Calculated properties

hybrid DFT (HSE06) gives AuO₂Sc (R3̄m) ((0001) plane strained biaxially by +3%, remaining dimensions unchanged) a calculated smallest direct gap of 3.205 eV.

TPSSh gives AlCuHg₂Se₄ (I4̄2m) a calculated smallest direct gap of 0.596 eV.

WC predicts that InKO₂ (R3m) (at the lattice parameters of KScO₂) has a calculated smallest direct gap of 2.538 eV.

GW (G0W0@HSE06) predicts that ordered Ga₀.₂₅Al₀.₇₅Sb₀.₂₅As₀.₇₅ (P3m1) has a calculated smallest direct gap of 1.149 eV.

r²SCAN50 predicts that zinc-blende CdS (F-43m) has a calculated smallest direct gap of 4.590 eV. In experiments on CdS (F-43m), the band gap is 2.42 eV (sphalerite, 298 K).

hybrid DFT (HSE06) predicts that GeMgN₂ (R3m) (+1% (101̄0) biaxial strain) has a calculated smallest direct gap of 1.362 eV. When GeMgN2 (Pna21) is measured, the band gap is 4.28 eV (film, optical transmittance).

HSE12s predicts that Ge3Si5 (R3m) (+1.6% uniaxial strain along [0001], other dimensions held) has a calculated smallest direct gap of 1.545 eV, a strain energy of 3.236 meV atom⁻¹ and a σ_uniaxial (tensile > 0) of 3.050 GPa.

hybrid DFT (HSE06) gives IrAs2 (P21/c) (on the lattice of CoAs2) a calculated smallest direct gap of 1.787 eV.